Computed values

DFT-HSE06 run on RhPt2Zn (space group #139), (100)-oriented surface, t_film = 3.8 Å (remark: doubtful: it includes the strain energy of another functional's geometry) finished: surface energy γ = 2.0 J m⁻²
vdW-DF3-opt2 run on AgAlSe2 (space group #84) (remark: doubtful: it includes the strain energy of another functional's geometry) finished: formation enthalpy = -0.5 eV/atom
r2SCAN+D3(BJ) run on HfZrPtTe6 (space group P3m1), neutral Zr vacancy, 36-atom cell, from the pure elements finished: formation enthalpy = 4.9 eV
HISS+SOC run on Pd2Al (space group Pnma), (100) surface, 5.4 Å film finished: computed bandgap = 0.0 eV
DFT-r2SCAN run on Rh5Pt (space group #123), (110)-oriented surface, t_film = 5.7 Å finished: density of states N(E) averaged over approximately E_F ± 0.2 eV = 1.511 states/eV per atom
r2SCAN+rVV10 run on Ca2Pd6Ga (space group #12) finished: mean atomic volume = 18 A^3/atom
SOGGA run on K2VFCl4 (space group P4/mmm), neutral K vacancy, 32-atom cell finished: density of states N(E) averaged over approximately E_F ± 0.4 eV = 0.466 states/eV per atom, degree of spin polarisation around E_F = 100 %, net spin magnetization integrated over the cell = 7.003 μB, largest atomic spin magnetic moment = 1.621 μB
SCAN run on Sc4As3Se (space group #221), substitutional Br on the Se site (BrSe), on 1 of 4 sublattice sites (remark: doubtful: it includes the strain energy of another functional's geometry) finished: substitution energy E_sub = 1.3 eV
DFT-r2SCAN run on hexagonal InGaO3 (space group P63/mmc), W substituting for In, 1 in 8 finished: lattice parameter along the a axis = 3.323 angstrom, lattice constant c = 12.02 angstrom, avg. dopant–NN distance (6 neighbors) = 2.114 angstrom, ΔV/V (per-atom volumes) = -0.112 %
DFT-r2SCAN run on MgVI4, 2D form finished: electron affinity χ = 3.2 eV
DFT-PBEsol run on PbO (space group #19) finished: mean atomic volume = 19 A^3/atom [observed: PbO (P4/nmm): volume = 19.63 Å³/atom (78 K, diffraction)]
PET-OMAD-S (machine-learned potential) run on Be3ZnTe4 (space group #215), substitutional Sb on the Te site (SbTe), on 1 of 32 sublattice sites finished: substitution energy E_sub = 1.4 eV
r2SCAN+D3(BJ)-ATM run on CuGa2AsSe2 (space group Cmc21), (010) surface, 10.3 Å film finished: electron affinity χ = 3.9 eV
DFT (LDA) run on Cd4Zn3S6Se (space group #160), neutral vacant Cd site (VCd) (site 2 of 4), 42-atom cell, chemical potentials of the pure elements (remark: doubtful: it includes the strain energy of another functional's geometry) finished: formation enthalpy = 4.0 eV
MACE-MPA-0 (machine-learned potential) run on CdZn2O3 (space group #36) finished: formation enthalpy = -1.4 eV/atom
r2SCAN+D3(BJ) run on HfSn3S5Se3 (space group Pm), sheet, 2 layers finished: effective mass of electrons = 0.34 m0